* strontium magnesium tungstate (space group I4/m): HSEsol calculated lowest direct bandgap 4.301 eV; vs experimental value: optical gap = 3.6 eV (onset of absorption, approximate)
* Ge₂SbScSe₅ (space group P3m1): LDA (VWN) calculated lowest direct bandgap 0.624 eV
* ordered Ge₀.₅Si₀.₅O₂ (space group Cmmm): HSE03 calculated lowest direct bandgap 4.823 eV
* LiCAF (space group P312): GGA-PBEsol calculated lowest direct bandgap 7.883 eV; vs experimental value: LiCaAlF6 (P-31c): band gap = 12.65 eV (single crystal, synchrotron VUV reflection and luminescence excitation spectra)
* GaAlN2 (space group P3m1), +0.5% biaxial strain in the (0001) plane: GW (G0W0 from PBEsol) calculated lowest direct bandgap 4.259 eV
* magnesium iodide, free-standing 2D crystal, +1.6% in-plane uniaxial strain perpendicular to the shortest lattice vector, other dimensions fixed: HSE06@PBE calculated lowest direct bandgap 5.045 eV
* SrO (space group P4/nmm): rev-vdW-DF2 calculated lowest direct bandgap 3.266 eV; vs experimental value: SrO (phase not stated): smallest direct gap = 5.79 eV (2 K, at X)
* Sr₃PCl₃ (space group Pm3̄m), at the lattice parameters of Ca₃PCl₃: GW (G0W0 from PBE) calculated lowest direct bandgap 1.930 eV
* Al₂GaYN₄ (space group Pm): HSEsol calculated lowest direct bandgap 3.885 eV
* YInO₃ (space group P3m1): HSE06@PBE calculated lowest direct bandgap 3.508 eV
* SbP₄TaO₁₀ (space group Pc), ε_biax = -1.5% in the (010) plane: r2SCAN+D3(BJ)-ATM calculated lowest direct bandgap 1.792 eV
* ordered In₀.₅Al₀.₅P (space group P4̄m2), ε_biax = +0.8% in the (001) plane: DFT-LDA calculated lowest direct bandgap 1.696 eV; vs experimental value: In0.5Al0.5P (alloy, F-43m): smallest direct gap = 2.61 eV (film, 6e+17 carriers per cm³, p-type cladding layer in laser structure, photoreflectance)
* BiSbS₃, free-standing 2D crystal: RPBE calculated lowest direct bandgap 1.288 eV
* In2Ga3AlP6 (space group P3m1): PBE0 calculated lowest direct bandgap 2.247 eV
* ZrAl₂PbO₆ (space group P4/mmm): GGA-PBEsol calculated lowest direct bandgap 2.649 eV
* SnTiPb₂O₆ (space group P4/mmm), under an applied pressure of 3 GPa: GGA-PBE calculated lowest direct bandgap 1.857 eV
* ordered In₀.₇₅Al₀.₂₅N (space group P3m1): HSE06 hybrid DFT calculated lowest direct bandgap 1.167 eV
* GaInPSb (space group P3m1), ε_biax = +2.4% in the (0001) plane: r2SCANh calculated lowest direct bandgap 0.564 eV
* SnZnO₂ (space group P4mm), under an applied pressure of 2 GPa: HSE06@PBE calculated lowest direct bandgap 2.164 eV
* Ga₂InN₃ (space group Cm), [010] axis strained uniaxially by -1%: PW91 calculated lowest direct bandgap 0.482 eV
* Na₂Ge₂Cl₃Br₃ (space group P4̄m2): GGA-PBEsol calculated lowest direct bandgap 0.203 eV
* rock-salt yttrium nitride: HSEsol calculated lowest direct bandgap 1.532 eV; vs experimental value: smallest direct gap = 1.45 eV (powder, optical absorption edge)
* MoW₃S₅Se₃ (space group Pm), under an applied pressure of 6 GPa: GFN1-xTB (tight binding) calculated lowest direct bandgap 1.426 eV
* B1 lead selenide: GW (G0W0 from LDA) calculated lowest direct bandgap 0.600 eV; vs experimental value: smallest direct gap = 0.29 eV (rocksalt, 300 K, direct)